## barium calcium selenide (BaCa3Se4) [P4/mmm], at 4 GPa
SG4 results
calculated band gap: 1.53 eV

## PbBi2ZrO6 [R3]
B3PW91 results
calculated band gap: 3.77 eV

## Sr-Pt-Ga compound SrPtGa3 [I4mm]
hybrid DFT (HSE06) results
calculated band gap: 0.00 eV

## Sr4Sb2O [I4mm], +2.4% biaxial strain in the (001) plane, other dimensions held
TM results
remark: doubtful
calculated band gap: 0.97 eV

## Zn-Al compound Zn3Al [Cmmm]
DFT (r2SCAN) results
calculated band gap: 0.00 eV

## Sr2Pb3GeSb3As [Cm]
DFT (PBEsol) results
remark: doubtful: the gap is so narrow that the bands may be crossed or inverted
calculated band gap: 0.06 eV

## vanadium lead oxide (VPbO2) [R-3m], +2% uniaxial strain along [11-20], other dimensions held
hybrid DFT (HSE06) results
calculated band gap: 0.00 eV

## WNiP [P-62m]
hybrid DFT (HSE06) results
calculated band gap: 0.00 eV

## WMoGeSi3 [P4/mmm]
PBEsol+DMFT results
calculated band gap: 0.00 eV

## Mg-Y compound Mg5Y [Cmmm], +2.4% shear strain between [001] and [100]
HSE12s results
calculated band gap: 0.00 eV

## ScCuOTe [P4/nmm]
SCAN+rVV10 results
calculated band gap: 0.77 eV

## V-W-Ru compound V4WRu [Cmmm], -3% biaxial strain in the (001) plane
MS-PBEl results
calculated band gap: 0.00 eV

## ferroselite (iron diselenide), +3% biaxial strain in the (010) plane
DFT (r2SCAN) results
calculated band gap: 0.70 eV
expt.: unstrained FeSe2 (Pnnm): band gap 0.9 eV

## calcium magnesium silicide [F-43m]
hybrid DFT (HSE06) results
calculated band gap: 1.10 eV
expt.: CaMgSi (Pnma): band gap 0.26 eV (photoemission)

## Al-Ga compound Al5Ga [C2]
hybrid DFT (HSE06) results
calculated band gap: 0.00 eV

## iridium nickel silicide (Ir2NiSi6) [P-3m1]
DFT-LDA results
calculated band gap: 0.00 eV

## Ba-Cd-Au-Zn compound BaCd2AuZn [I4mm]
HISS results
calculated band gap: 0.00 eV

## Ir-Ni compound Ir2Ni [P-3m1], +2% uniaxial strain along [11-20]
r²SCAN+rVV10 results
calculated band gap: 0.00 eV

## Al2PAs [P-4m2], -2.4% uniaxial strain along [001]
AM05 results
calculated band gap: 1.16 eV

## Sr2PbSnO6 [P21/c]
r²SCANh results
calculated band gap: 2.36 eV

## aluminum tantalate [Cmmm], on the lattice of GaTaO4
hybrid DFT (HSE06) results
calculated band gap: 3.47 eV

## ZnInAsTe [R3m]
vdW-DF2 results
calculated band gap: 0.00 eV

## Hf2WSSe5 [P3m1]
rVV10 results
calculated band gap: 0.00 eV

## rutile MgF2 [P42/mnm], started as Pnnm
hybrid DFT (HSE06) results
calculated band gap: 9.52 eV
expt.: band gap 12.0 eV